Simulation summary

barium disulfide (BaS2) in I4/mcm, #140 | PBEsol (remark: without LO-TO splitting) | ω_max(Γ): 474 cm^-1 [lab value: BaS2 (C2/c): highest zone-centre phonon 474 cm⁻¹ (nanostructure, Raman)]
RhAl3 in Cmcm, #63 | SevenNet-0 (machine-learned potential) (remark: without LO-TO splitting) | ω_max(Γ): 347 cm^-1
MnSnF6 in P-1, #2 | r²SCAN | maximum spin magnetic moment on a single atom: 4.427 μB
SnSi2Ge4C in Pm, #6 | r²SCAN | mass density: 4.898 g/cm³ | average nearest-neighbor distance: 2.238 angstrom | length of lattice vector a: 6.300 angstrom | lattice parameter b: 3.807 angstrom | unit-cell parameter c: 6.748 angstrom | conventional unit cell angle β: 90.12 °
LiScRhAs in F-43m | PBEsol | electron effective mass m*: 1.63 m0
BaMgC4 in Cmmm, #65 | PBEsol | lowest optical phonon frequency at Γ (imaginary shown as negative): -244.7 cm^-1 | average high-frequency dielectric constant: 3.657 | static refractive index n(0) averaged over directions: 1.912
YTa2Si2C in P4/mmm, #123 | HSE06 | DOS within ~0.2 eV of EF: 0.369 states/eV per atom
Zr6GaSb in Pm-3, #200 | LAK | DOS within ~0.2 eV of EF: 1.200 states/eV per atom
ordered ScSb0.2As0.8 in Immm, #71 | LDA | DOS within ~0.2 eV of EF: 0.161 states/eV per atom
HfNb2Se6 in P-31m, #162 | HSE06+D3(BJ) | formation energy: -1.08 eV/atom
ordered CaS0.8Se0.2 in C2/m, #12 | HSE06 | formation energy: -2.30 eV/atom
Sc6CuAuIn4 in I4/mmm, #139 | PBEsol | DOS within ~0.4 eV of EF: 0.833 states/eV per atom
Mg6Ga2N in Fm-3m, #225 | PET-OMat-S (machine-learned potential) | bulk modulus B: 52 GPa
3R-molybdenum(IV) sulfide in R3m, #160, uniaxial strain ∥ [1-100]: -1% | rVV10 | atomic volume: 18.3 Å3/atom [lab value: unstrained MoS2 (R3m): volume 17.61 Å³/atom (diffraction)]
Ta2CrIr in P4/mmm, #123 | PBEsol | θD from elastic constants: 271.8 K
Ba3Sc2ZrO9 in P-3m1, +3% biaxial strain in the (11-20) plane | r²SCAN | relative change in the (11-20) interplanar spacing: -2.310 %